Simulation summary

- YZrZn2, (110) film, about 7 Å thick (on the ordered crystal's own axes), with La for the outermost Y: DFT (PBEsol) average nearest-neighbor distance 2.845 angstrom, distance between the outermost atomic planes 5.729 angstrom, first-neighbor distance from a substitutional site to the film's host atoms 3.124 angstrom
- Ra$_{2}$LuSbO$_{6}$ (Fm$\bar{3}$m), Ac atom occupying a Ra lattice site, 1 in 8: MVS calculated largest E$_{g}$ near the Fermi energy 4.204 eV, calculated E$_{gap}$ (HOMO-LUMO) 0.000 eV
- InGa$_{2}$P$_{2}$Sb (Cm): r2SCAN meta-GGA atomic volume 24.6 Å³/atom
- Y$_{3}$RhPd$_{2}$InSn$_{2}$ (Amm2): AM05 calculated band gap 0.00 eV
- HoH3O3 (P63/m), (0001) surface, 3.5 Å film: DFT (PBEsol) magnetization M 0.57 Bohr magnetons per atom
- scandium monoselenide (ScSe) (P$\bar{6}$m2), Br atom occupying a Se lattice site, 1 in 18: r2SCAN meta-GGA substitution energy 0.95 eV
- Ru$_{2}$CuAl$_{3}$, thin film exposing the (010) face, about 12 Å thick ({110} on the underlying cubic axes), with Ir for the outermost Ru: DFT-LDA electron work function 4.99 eV
- GaPSe4 (P-1): rVV10 calculated largest E$_{g}$ near the Fermi energy 0.807 eV, calculated E$_{gap}$ (HOMO-LUMO) 0.807 eV
- Rh8Pd (I4/mmm), (110) surface, 11.4 Å film: r²SCAN+rVV10 electron work function 5.21 eV
- Tl$_{3}$CoCl$_{5}$ (I4/mcm): r2SCAN meta-GGA cell parameter a 8.379 angstrom, c 14.50 angstrom [measured: a = 8.431, c = 14.497 Å (diffraction)]
- Hf2Zr3Se4Te6 (Cm): vdW-DF3-opt2 (remark: doubtful: it includes the strain energy of another functional's geometry) enthalpy of formation -1.05 eV atom⁻¹
- TaMo$_{3}$W$_{4}$B$_{4}$ (Amm2): HSE12s+SOC calculated band gap 0.00 eV
- Ta$_{3}$W$_{5}$ (R32): WC near-Fermi-level density of states (DOS, window half-width ≈ 0.4 eV) 0.770 states/eV per atom
- Au3NbTe4 (P-43m): r2SCAN meta-GGA cell parameter a 6.280 angstrom
- Ag$_{6}$SnSb (P4/mmm), neutral Sb monovacancy, 32-atom cell, from the pure elements: revTPSS (remark: doubtful: it includes the strain energy of another functional's geometry) E$_{f}$ 1.74 eV
- NbVO$_{5}$ (Pnma), S atom occupying an O lattice site (site 4 of 4), 1 in 20: GW (G0W0 from r²SCAN) calculated largest E$_{g}$ near the Fermi energy 2.958 eV, calculated E$_{gap}$ (HOMO-LUMO) 2.958 eV